Computed values

With DFT (r2SCAN), we obtain for KCu(CO3)F in Pmc21 a volume of 12.8 Å³/atom. When it is measured, the volume is 12.87 Å³/atom (diffraction). Calculations on Pb$_{4}$Cu(SO$_{4}$)$_{2}$(OH)$_{6}$ in P$\bar{1}$, No. 2 with DFT (r2SCAN) yield a volume of 12.2 Å³/atom. Experimentally, Pb4Cu(SO4)2(OH)6 (P-1) has a volume of 12.11 Å³/atom (diffraction). Calculations on Ba2TiGe2O8 in P4bm with DFT (r2SCAN) yield a volume of 15.8 Å³/atom. Measurements on Ba2TiGe2O8 (Cmm2) find a volume of 15.61 Å³/atom (diffraction). With DFT (r2SCAN), we obtain for CoSbS in P2$_{1}$3, No. 198 a volume of 16.5 Å³/atom. Experiment gives CoSbS (Pmn21) a volume of 17.15 Å³/atom (diffraction). Calculations on ZrP$_{2}$S$_{7}$ in Fddd, No. 70 with r2SCAN+rVV10 yield a volume of 23.9 Å³/atom. Calculations on Y$_{2}$Rh$_{12}$Si$_{7}$ in P$\bar{3}$, No. 147 with DFT (r2SCAN) yield a volume of 14.8 Å³/atom. With DFT (r2SCAN), we obtain for cubic Cu$_{3}$B$_{7}$O$_{13}$Cl a volume of 8.8 Å³/atom. With r2SCAN+rVV10, we obtain for CuZn$_{2}$GaTe$_{4}$ in I$\bar{4}$2m, No. 121 a volume of 27.5 Å³/atom.